At the MACE-MPA-0 (machine-learned potential) level, BaOsPtO6 (P-31c) shows an atomic volume of 16 Å³/atom.

According to r²SCAN, Al6Co (R-3m) (collinear AFM, moments changing sign from one (11-20) plane to the next) (remark: doubtful: it includes the strain energy of another functional's geometry) has an energy difference ΔE relative to the calculation started from ferromagnetic (FM) order of 89.82 meV per Co atom.

According to GGA-PBEsol, CoPtSi4 (P4/mmm) has a lowest q = 0 optical phonon frequency ν_opt (minus sign if imaginary) of 133.6 cm⁻¹.

At the revTPSS level, Al3GaNb4Ru4V4 (P-43m) (same cell size and shape as Nb4Mn4Ru4Al3Ga) shows a density of states N(E) averaged over approximately E_F ± 0.4 eV of 0.454 states/eV per atom, a spin polarisation of the electronic states near the Fermi level of 5.97 % and a maximum local spin moment of 2.097 μB.

Experiment gives Pd3Ti (Pm-3m) a volume of 13.94 Å³/atom (diffraction). At the DFT-LDA level, L12 Pd3Ti (Pm-3m) shows an atomic volume of 14 Å³/atom.

According to r²SCAN, Cr2MoN2Nb (P4mm) (under biaxial strain of -1% in the (001) plane) has a relative change in the (001) interplanar spacing of 0.553 %.

At the HSE level, CoPtRh6 (P4/mmm) shows a density of states N(E) averaged over approximately E_F ± 0.4 eV of 0.829 states/eV per atom and a maximum local spin moment of 2.444 μB.

According to HSE, BaLa2N2O2Sr (R3m) (R3m ordering, 30% unlike pairs) has an atomic volume of 19 Å³/atom.

According to HSE, Ti4GaSn (P-6m2) (remark: doubtful: it includes the strain energy of another functional's geometry) has a heat of formation of -0.4 eV atom⁻¹.

According to HSE, AgPtRu6 (P2/m) has a heat of formation of 0.2 eV atom⁻¹.

At the DFT-LDA level, C20H14N4 (P-1) (at 1.5 GPa) shows a computed smallest direct gap of 1.973 eV.

At the r2SCAN+D3(BJ) level, Al2SnSi3O11 (P1) shows a conduction-band effective mass of 0.71 m_0.

At the PET-MAD-S 1.6 (machine-learned potential) level, Bi2Fr3K2Rb (P3m1) shows an atomic volume of 53 Å³/atom.

According to HSE06+D3, C7H9NO2Se (P1) (+2.4% uniaxial strain along [001]) has a maximum distance from N to its first-shell neighbors of 1.025 Å and a mean transverse normal strain of -0.536 %.

At the HSE level, epsilon-Cu3Sn (Pmmn) shows a density of states N(E) averaged over approximately E_F ± 0.2 eV of 0.206 states/eV per atom.

At the r2SCAN+D3(BJ) level, S6SnW2 (P3m1) (under biaxial strain of -1% in the (0001) plane) shows a relative change in the (0001) interplanar spacing of 0.419 %.